- epsilon-GaTe (P-6m2), sheet, 3 layers: hybrid DFT (HSE06) calculated energy band gap 1.18 eV; vs observed: GaTe (C2/m): band gap = 1.67 eV (nanostructure, 4 layers, room-temperature photoluminescence peak)
- BaS2 (C2/c): DFT-PBE calculated energy band gap 1.48 eV; vs observed: BaS2 (C2/c): band gap = 2.7 eV (film, 295 K, optical transmission)
- TiMoN2, (10-10) film, ~7 Å thick, outermost N replaced by As: DFT-PBEsol calculated energy band gap 0.00 eV
- aluminium oxide, (100) film, ~12 Å thick, outermost Al replaced by In: DFT-PBEsol calculated energy band gap 3.01 eV
- HfZrCu (I4mm), (100) surface, 9.5 Å film: r2SCAN+SOC calculated energy band gap 0.00 eV
- GeSn2N4 (P21/m), (010) surface, 5.0 Å film: r2SCAN+D3(BJ) calculated energy band gap 0.00 eV
- (11-20) CdMnS2 surface (R3m), film 8.2 angstroms in thickness: hybrid DFT (HSE06) (remark: not the ground state) calculated energy band gap 2.22 eV; vs observed: bulk Mn0.5Cd0.5S (alloy): optical gap = 2.24 eV (powder, direct-gap plot, (αhν)^2, diffuse reflectance Tauc plot)
- InAlPSb (R3m): HSE06@PBE calculated energy band gap 0.73 eV